Computed values

| crystal | space group | system | theory | calculated band gap E<sub>g</sub> [eV] | measured |
|---|---|---|---|---|---|
| SnGe<sub>2</sub>Te<sub>6</sub> | C2/c, No. 15 | - | GLLB-SC | 1.11 | - |
| Ba2Sr2SbBr5 | Immm | - | LDA | 1.25 | - |
| ordered MgGa<sub>1.5</sub>Al<sub>0.5</sub>O<sub>4</sub> | R3m, No. 160 | -2.25% biaxial strain in the (0001) plane | r2SCAN+rVV10 | 4.13 | - |
| ordered Cd<sub>0.25</sub>Zn<sub>0.75</sub>O | P-4m2, No. 115 | +0.5% uniaxial strain along [001] | HSE | 1.82 | Cd0.25Zn0.75O (alloy, P63mc): band gap = 2.46 eV (film, near-band-edge luminescence) |
| Al<sub>3</sub>As<sub>2</sub>Bi | P3m1, No. 156 | - | LDA | 0.00 | - |
| BeGaAlTe4 | I-4 | +0.8% biaxial strain in the (001) plane | GW (G0W0 from PBEsol) | 1.86 | - |
| Si<sub>3</sub>C | R-3m, No. 166 | - | HSE | 0.00 | - |
| Zn<sub>2</sub>Cu<sub>2</sub>Ca<sub>3</sub>P<sub>4</sub> | P-3m1, No. 164 | -4.5% uniaxial strain along [0001] | MN15 | 2.20 | - |
| WZnBa<sub>2</sub>Se<sub>6</sub> | Fm-3m, No. 225 | - | HSE | 0.00 | - |
| NiRuMo<sub>2</sub> | P4/mmm, No. 123 | - | HSE | 0.00 | - |
| PbZnF<sub>6</sub> | R-3, No. 148 | - | HSE | 3.25 | - |
| PdK<sub>2</sub>O<sub>2</sub> | Cmc2<sub>1</sub>, No. 36 | - | r²SCAN | 1.81 | - |